compound & space group & system & experimental value & functional & remark & theoretical direct band gap [eV] \\
\hline
LaNbO4 & Cmmm & - & LaNbO4 (monoclinic fergusonite, C2/c): band gap 4.35 eV (powder, UV-vis diffuse reflectance) & HSE06@PBE & - & 4.561 \\
rhombohedral barium aluminum zirconium oxide (BaAl$_{2}$ZrO$_{6}$) & R32, rhombohedral & 8 GPa & - & HSE06@PBE & - & 5.051 \\
monoclinic cadmium tin oxide (CdSn$_{5}$O$_{6}$) & Cm, monoclinic & ε_[100] = +0.75%, uniaxial & - & rVV10 & - & 1.226 \\
monoclinic mercury zinc telluride (Hg$_{2}$ZnTe$_{3}$) & C2, monoclinic & - & - & PBE+D3 & - & 0.897 \\
orthorhombic ZrTiGe$_{2}$O$_{8}$ & Immm, orthorhombic & - & - & PBE & - & 1.387 \\
orthorhombic SnGeSiN$_{4}$ & I2$_{1}$2$_{1}$2$_{1}$, orthorhombic & - & - & RPBE & - & 1.799 \\
GeBi2Sb2I2 & R-3m & - & - & vdW-DF-cx & - & 0.201 \\
trigonal hafnium zirconium selenide (HfZrSe$_{4}$) & P-3m1, trigonal & - & - & LDA & doubtful: the gap is so narrow that the bands may be crossed or inverted & 0.908 \\
tetragonal zirconium hafnium oxide (ZrHfO$_{4}$) & P-4m2, tetragonal & in the unit cell of ZrTiO$_{4}$ & - & PBEsol & - & 4.418 \\
tungsten molybdenum selenide (W$_{2}$MoSe$_{6}$) & - & isolated sheet & - & HSE06@PBE & - & 2.157 \\
InAlN2 & P3m1 & - & Al0.5In0.5N (alloy, wurtzite, P63mc): optical gap 2.56 eV (film, sputtered on sapphire, degenerate n-type 10^20-10^21 cm-3, Burstein-Moss shifted) & HSE06@PBE & - & 2.075 \\
trigonal HfSi$_{7}$C$_{8}$ & P3m1, trigonal & - & - & HSE06@PBE & - & 1.774 \\
rhombohedral MgGeN$_{2}$ & R-3m, rhombohedral & +1% biaxial strain parallel to (0001) & MgGeN2 (Pna21): band gap 4.28 eV (film, optical transmittance) & vdW-DF-C09 & - & 2.411 \\
orthorhombic yttrium scandium nitride (YSc$_{4}$N$_{5}$) & Immm, orthorhombic & +1.6% biaxial strain in (001), no Poisson relaxation & - & r²SCAN & - & 0.965 \\
cubic calcium magnesium germanide (CaMgGe) & F-43m, cubic & - & - & HSE06@PBE & - & 1.775 \\
trigonal SnSi$_{5}$C$_{6}$ & P3m1, trigonal & uniaxial strain ∥ [1-100]: -3%, transverse dimensions constant & - & GFN1-xTB (tight binding) & - & 2.533 \\
monoclinic Al$_{4}$PAsSb$_{2}$ & Pm, monoclinic & - & - & HSE06+D3(BJ) & - & 1.460 \\
tetragonal scandium aluminum nitride (ScAlN$_{2}$) & P4/mmm, tetragonal & -1% biaxial strain parallel to (001) & - & r2SCAN0 & - & 2.870 \\
tetragonal silver gold nitride (AgAu$_{2}$N) & P4/mmm, tetragonal & -1% biaxial strain parallel to (001) & - & HSE06+D3(BJ) & - & 0.967 \\
cubic SrTiO$_{3}$ & Pm-3m, cubic & - & smallest direct gap 3.75 eV (cubic perovskite) & HSE06 & - & 3.686 \\
MgPbS2 & Pmmn & +2% uniaxial strain along [100] & - & GW (G₀W₀@PBE) & - & 2.170 \\
trigonal indium gallium nitride (In$_{3}$GaN$_{4}$) & P3m1, trigonal & uniaxial strain ∥ [0001]: +1.6%, transverse dimensions constant & - & HSE06 & - & 0.731 \\
gamma-InSe & R3m & - & smallest direct gap 1.35 eV (rhombohedral) & PBE+D3(BJ) & - & 0.295 \\
hexagonal GaP & - & - & GaP (P63mc): band gap 2.19 eV (nanostructure, film, 10 K, photoluminescence excitation) & PBE+D3(BJ) & - & 1.385 \\